Calculated properties

Ti3CN2 in No. 71, (010) plane strained biaxially by +2.4% / WC / theoretical band gap Eg 0.0 eV
Cd2AsBr in No. 156 / optB88-vdW / Voigt–Reuss–Hill shear modulus 6.44 GPa / modulus of elasticity (Hill average) 17.93 GPa / elastic stiffness coefficient c11 50.32 GPa / elastic stiffness coefficient c12 37.49 GPa / elastic stiffness coefficient c13 13.44 GPa / elastic stiffness coefficient c33 33.89 GPa
CdHgTe2 in Cm, Cm order with 39% unlike pairs / r2SCAN+D3(BJ) / formation energy per atom -0.3 eV atom⁻¹
CuAu-ordered GaAlN2 in P-4m2 / GW (G0W0 from PBE) / theoretical band gap Eg 4.1 eV
Sr2HfTiO6 in No. 127 / DFT (PBEsol) (remark: doubtful) / electron effective mass m* 0.62 m0
Y6ScInN8 in No. 12 / PET-OMat-S (machine-learned potential) / frequency of the lowest Γ-point optical mode (negative values denote imaginary frequencies) 89.56 1/cm
NbWGeSi3 in No. 8, at 4 GPa / DFT (PBEsol) / average volume per atom 14 Å³/atom
AuLi2AsTe4 in P-42m / DFT (PBEsol) / formation energy per atom -0.2 eV atom⁻¹
CoPt2RuSi4 in Pm / SevenNet-0 (machine-learned potential) / formation energy per atom -0.7 eV atom⁻¹
fcc nickel / r2SCAN meta-GGA / elastic stiffness coefficient c12 171.5 GPa / elastic stiffness coefficient c44 148.1 GPa / maximum local spin moment 0.825 μ_B / polycrystalline Poisson's ratio ν (Hill average) 0.285 / longitudinal sound velocity vl (polycrystalline) 6.266 km s⁻¹ / isotropic aggregate VS 3.436 km s⁻¹; vs expt.: C12 = 147.3 GPa (fcc), C44 = 125 GPa (fcc), ordered moment = 0.6 μB (for Ni, reduced to saturation at 0 K), Poisson's ratio = 0.31 (fcc, 298 K), longitudinal speed of sound = 5.6 km/s (isotropic), transverse speed of sound = 2929 m/s, or 2.929 km/s (293 K, unmagnetised, soft)
Co3Pd3In2Bi2 in Pmm2 / PET-OMat-S (machine-learned potential) (remark: without LO-TO splitting) / top zone-centre optical mode 242 1/cm
B2 TiRu in No. 221, at 7.5 GPa / DFT (PBE) / near-Fermi-level density of states (DOS, window half-width ≈ 0.2 eV) 0.256 states/eV per atom / Fermi-surface average of vF 7.533 10⁵ m/s
GeSi3 in P2/m, -1% uniaxial strain along [100] / DFT (PBE) (remark: doubtful: the gap is so narrow that the bands may be inverted) / electron effective mass m* 0.27 m0
Ba3Ga3Si2VO14 in No. 150 / DFT (PBEsol) / average volume per atom 14 Å³/atom
cubic cesium lead bromide, +1.5% strain applied along the [110] axis / LAK (remark: doubtful: the result may have an error that comes from the set-up or the analysis) / electron effective mass m* 0.27 m0
barium iron tantalate in No. 123 / r2SCAN meta-GGA / total magnetic moment per atom 0.5 μ_B/atom
SnZnSe2 in I4/mcm / RPBE / formation energy per atom 0.0 eV atom⁻¹
Ta4HfNbC2N4 in No. 156, lattice fixed to that of Ta4NbVC2N4 / DFT (PBE) / mean nearest-neighbour (NN) spacing 2.202 angstrom / mean distance d_avg of the 6 nearest atoms from the Hf site 2.275 angstrom
In2SbCl, atomically thin sheet / DFT (PBEsol) / electron effective mass m* 0.27 m0
SrCaTiSnO6 in Pmm2 / DFT-LDA / theoretical band gap Eg 3.2 eV
Ga3AlO6 in No. 8, at 8 GPa / DFT (PBE) / theoretical smallest direct gap 2.973 eV; vs expt.: Al0.5Ga1.5O3 (alloy, monoclinic beta, C2/m): band gap = 5.15 eV (film, XPS energy loss onset)
PdPtGe in No. 38 / DFT (PBEsol) / longest Pd–X distance (X = first-shell neighbor) 2.902 angstrom
In2GaAlSe6 in No. 146 / SCAN (remark: doubtful) / near-Fermi-level density of states (DOS, window half-width ≈ 0.2 eV) 0.012 states/eV per atom
Y2InN3 in No. 71 / rev-vdW-DF2 (remark: doubtful: it includes the strain energy of another functional's geometry) / formation energy per atom -1.2 eV atom⁻¹
YScGa2N4 in No. 166 / DFT (PBEsol) / crystallographic density Dx 6.189 g/cc / mean nearest-neighbour (NN) spacing 2.205 angstrom / a-axis length 3.192 angstrom / c 30.04 angstrom / mean distance d_avg of the 6 nearest atoms from the Ga site 2.183 angstrom
InBNAs in No. 187 / PBE+D3(BJ) (remark: without LO-TO splitting) / top zone-centre optical mode 723 1/cm
In2SeS, atomically thin sheet, +2.4% in-plane biaxial strain / DFT (PBE) (remark: doubtful) / ionisation energy 6.3 eV
TaNbN2 in No. 25 / DFT-LDA (remark: without LO-TO splitting) / top zone-centre optical mode 605 1/cm
Ni4AuCuSn2 in No. 38, +0.5% strain applied along the [100] axis / DFT (PBEsol) / near-Fermi-level density of states (DOS, window half-width ≈ 0.2 eV) 0.585 states/eV per atom / energy difference ΔE with respect to the unstrained lattice 0.127 meV/atom / axial stress under uniaxial loading (tensile positive) 0.644 GPa
Sn3MgO4 in P4mm / vdW-DF-cx / average volume per atom 17 Å³/atom
ZrTi3Si4 in No. 6 / r2SCAN meta-GGA / near-Fermi-level density of states (DOS, window half-width ≈ 0.2 eV) 0.283 states/eV per atom
InGaBN3 in No. 8 / DFT (PBE) / a-axis length 16.90 angstrom / b 3.135 angstrom / c 4.890 angstrom / crystallographic density Dx 6.085 g/cc / mean nearest-neighbour (NN) spacing 1.778 angstrom / interaxial angle β in the conventional cell 90.20 deg